Calculated properties

With r2SCAN, we obtain for Li2MgGeTe4 (space group I-4, #82) (+2% biaxial strain parallel to (001)) a computed electronic band gap of 1.39 eV. With HSE06, we obtain for ordered Ga0.5Al0.5As (space group R-3m, #166) a lowest zone-center optical phonon frequency (negative if imaginary) of 66.36 cm-1. Calculations on HfCu3Se4 (space group P-43m, #215) with PBEsol yield a formation enthalpy of -0.51 eV/atom. With PBEsol, we obtain for HfSi3CGe3 (space group Pmm2, #25) a lowest zone-center optical phonon frequency (negative if imaginary) of -45.14 cm-1. Calculations on IrRu (space group C2/m, #12) with vdW-DF-C09 yield a cell volume per atom of 13.8 Å^3/atom. With MACE-MPA-0 (machine-learned potential), we obtain for Ga4PNAs2 (space group Pm, #6) a cell volume per atom of 19.7 Å^3/atom. Calculations on Ir2SnPb3 (space group Pn-3m, #224) (+4.5% [001]/[110] shear strain) with PET-OMAD-S+D3(BJ) (machine-learned potential) yield a strain energy per atom of 2.699 meV per atom and a shear stress τ of 0.856 GPa. With EAM (force field), we obtain for TiMo7 (space group P4/mmm, #123) a cell volume per atom of 15.8 Å^3/atom. Calculations on ordered VTe0.5Se1.5 (space group P-3m1, #164) with HSEsol yield a magnetic moment of 0.39 μB/atom. Calculations on ZnInAlSeTe3 (space group P1) with SevenNet-l3i5 (machine-learned potential) yield a modulus of rigidity (Hill average) of 16.22 GPa, a polycrystalline Young's modulus (Hill) of 41.10 GPa, a Poisson's ratio (Hill) of 0.267, a longitudinal sound speed in the polycrystalline material of 3.199 km s⁻¹, a transverse acoustic velocity v_T in polycrystalline form of 1.804 km s⁻¹ and an elastic Debye temperature θ_D of 188.5 K. With PBEsol, we obtain for La2InTe (space group P4/mmm, #123) an electronic density of states near the Fermi level (within about 0.2 eV) of 0.791 states/eV per atom, a mean carrier speed at the Fermi energy of 3.382 10⁵ m/s, an elastic stiffness c11 of 71.99 GPa, an elastic stiffness c12 of 73.31 GPa, an elastic stiffness c13 of 12.39 GPa and an elastic stiffness c33 of 135.8 GPa. Calculations on Ca2CuO3 (space group Immm) with PBEsol yield an elastic Debye temperature θ_D of 571.1 K. Measurements on it find a Debye temperature of 521 K (single crystal, calorimetric, heat capacity). With PBEsol, we obtain for Cd7S2Se2Te3 (space group R3m, #160) a cell volume per atom of 29.6 Å^3/atom. Calculations on CaYNi2As2 (space group P-3m1, #164) with LDA yield an electronic density of states near the Fermi level (within about 0.2 eV) of 0.442 states/eV per atom. Calculations on Na4Ni5Pd (space group Cm, #8) with PBEsol yield a ρ of 4.722 g/cm³, a mean nearest-neighbour (NN) spacing of 2.537 Å, a unit-cell parameter a of 6.182 Å, a b-axis length of 9.171 Å, a length of lattice vector c of 6.183 Å and a lattice angle β of the conventional cell of 99.30 deg. Calculations on NaIn2I3 (space group Immm, #71) (-4.5% biaxial strain in (010), no Poisson relaxation) with r2SCAN (remark: without LO-TO splitting) yield a highest optical phonon frequency at Γ of 169 cm-1.